Computed values

Within r²SCAN, Sc16ZrGe15O56 in #166 is found to have a volume of 10.2 Å³ per atom.

Within r²SCAN, Ba2AuZn3 in #69 is found to have a formation enthalpy of -0.40 eV atom⁻¹.

MnNb3Se6 (0001) in #182 was studied in r2SCAN+rVV10, where its surface formation energy equals 0.68 J m-2.

The (310) surface of Zr4PdGa in I422 was studied in r²SCAN, where its surface formation energy equals 1.82 J m-2.

LuSc15Ge16O56 in #166 was studied in r²SCAN, where its volume equals 10.1 Å³ per atom.

defect chalcopyrite HgGa2Te4 in I-4 was studied in HSE06, where its calculated E_g equals 1.48 eV.

Ho2TeS2 in #71 was studied in r²SCAN (remark: without LO-TO splitting), where its highest Γ-point phonon frequency equals 311 cm⁻¹.

La on Sr's site in Sr2SeBr2 in P-3m1 was studied in the study of a defect in HSE06 (with r2SCAN+rVV10's lattice and size correction), where its acceptor transition level of the defect above the valence band maximum (HSE06) equals 4.31 eV, its HSE06 depth of the defect's deepest level from the nearer band edge equals 0.60 eV and its dopant donor ionisation energy from the conduction-band edge calculated with HSE06 equals 0.60 eV.

Within r2SCAN+rVV10, defect chalcopyrite ZnGa2Te4 is found to have a formation enthalpy of -0.44 eV atom⁻¹.

Within r²SCAN, CoOs3 in #194 is found to have a modulus of elasticity in shear of 212 GPa and a Young's modulus of 539 GPa.

MnCo4Ga3 in #42 was studied in r²SCAN, where its net spin moment equals 0.00 μB/atom.

When LiAg (Pm-3m) is measured, the volume is 15.90 Å³/atom (diffraction). CsCl-type LiAg in Pm-3m was studied in r²SCAN, where its volume equals 15.6 Å³ per atom.

Cu10Hg3Zn2Sn5S20 in C2 was studied in HSE06, where its net spin moment equals 0.00 μB/atom.

BaLa2PdO5 in #127 was studied in DD-r2SCANH with spin-orbit coupling, where its offset of the lowest direct gap above the band gap computed with DD-r²SCANH equals 0.02 eV.

Cu3RuO6 in #148 was studied in r²SCAN, where its net spin moment equals 0.10 μB/atom.

KAuI4 in #14 was studied in HSE06, where its calculated E_g equals 0.88 eV.